Calculated properties

Pd12Sn3Sb [Pmm2, no. 25]
functional: r²SCAN
energy of formation: -0.5 eV/atom

ordered PtGe0.5Si0.5 [Pmc21, no. 26]
functional: revTPSS
remark: doubtful: it includes the strain energy of another functional's geometry
energy of formation: -0.6 eV/atom

ordered W0.5Mo0.5O3 [P4mm, no. 99]
functional: LDA
remark: doubtful: it includes the strain energy of another functional's geometry
energy of formation: -2.4 eV/atom

ordered CdS0.5Se0.5 [R-3m, no. 166]
functional: PBEsol
energy of formation: -0.5 eV/atom

Ag4TiSe2S2 [P-421m, no. 113]
functional: PBEsol
energy of formation: -0.4 eV/atom

BaSrHfTiO6 [F-43m, no. 216]
functional: r²SCAN
energy of formation: -3.6 eV/atom

ErMn10P2 [Immm, no. 71]
functional: PBE
energy of formation: -0.2 eV/atom

Y4As2Se3 [P-6m2, no. 187]
functional: LDA
energy of formation: -1.4 eV/atom

ordered ZnSe0.5Te0.5 [P3m1, no. 156]
functional: PBE
energy of formation: -0.5 eV/atom

SnZn3Zr4O12 [Im-3, no. 204]
functional: MACE-MPA-0 (machine-learned potential)
energy of formation: -2.6 eV/atom

InFeO3 [Pm-3m]
functional: r²SCAN
remark: doubtful: it includes the strain energy of another functional's geometry
energy of formation: -1.2 eV/atom

Pb2SbTaO6 [Amm2, no. 38]
functional: r²SCAN
remark: doubtful: it includes the strain energy of another functional's geometry
energy of formation: -1.8 eV/atom

ordered Sn0.5Si0.5O2 [F-43m, no. 216]
functional: LDA
energy of formation: -2.1 eV/atom

CdCo2O3 [P21/m, no. 11]
functional: PBE+U
energy of formation: -1.2 eV/atom

MgHgZnS3 [P3m1]
functional: PBEsol
energy of formation: -0.6 eV/atom

Ta3Co3Ge2Si [P-6, no. 174]
functional: PBEsol
energy of formation: -0.5 eV/atom

Ba3SrZr2Pb2O12 [I4mm, no. 107]
functional: r²SCAN
remark: doubtful: it includes the strain energy of another functional's geometry
energy of formation: -2.7 eV/atom

La3Si2F [P-4m2, no. 115]
functional: PBE
energy of formation: -1.2 eV/atom

Y2NBr3 [Ibam]
functional: r²SCAN
energy of formation: -2.2 eV/atom

CoAuB2 [Amm2, no. 38]
functional: PBEsol
energy of formation: 0.3 eV/atom

AgVS2 [C2/m]
functional: PBE
remark: doubtful: it includes the strain energy of another functional's geometry
energy of formation: -0.7 eV/atom

ordered Cd0.5Hg0.5S [P-4m2, no. 115]
functional: PET-MAD-S 1.6+D3(BJ) (machine-learned potential)
energy of formation: -0.6 eV/atom

In4AlP5 [R3m]
functional: MACE-MPA-0 (machine-learned potential)
energy of formation: -0.3 eV/atom

ordered In0.5Ga0.5Sb [P4/mmm, no. 123]
functional: PBE
energy of formation: 0.1 eV/atom

MgAgAs-type ErNiSb
functional: PET-OMat-S (machine-learned potential)
energy of formation: -0.9 eV/atom

SnO2 [P3121]
functional: PBE+D3
remark: doubtful: it includes the strain energy of another functional's geometry
energy of formation: -1.4 eV/atom
experiment: SnO2 (tetragonal, P42/mnm): formation enthalpy = -580.7 kJ/mol (298 K)

Cd2HfZrO6 [I4/m, no. 87]
functional: SevenNet-0 (machine-learned potential)
energy of formation: -2.4 eV/atom

ordered Hf0.6Zr0.4N [C2/m, no. 12]
functional: SevenNet-0 (machine-learned potential)
energy of formation: -1.8 eV/atom

ordered Zr0.25Ti0.75Si [Pmm2, no. 25]
functional: PBE
energy of formation: -0.5 eV/atom

CdZnHf4O10 [Amm2, no. 38]
functional: vdW-DF-cx
remark: doubtful: it includes the strain energy of another functional's geometry
energy of formation: -3.1 eV/atom

GaS [F-43m, no. 216]
functional: revTPSS
remark: doubtful: it includes the strain energy of another functional's geometry
energy of formation: -0.1 eV/atom
experiment: GaS (P63/mmc): formation enthalpy = -46.4 kcal/mol (298 K, combustion calorimetry)

CuInS2 [R-3m, no. 166]
functional: PBE
energy of formation: -0.3 eV/atom
experiment: CuInS2 (I-42d): formation enthalpy = -221.7 kJ/mol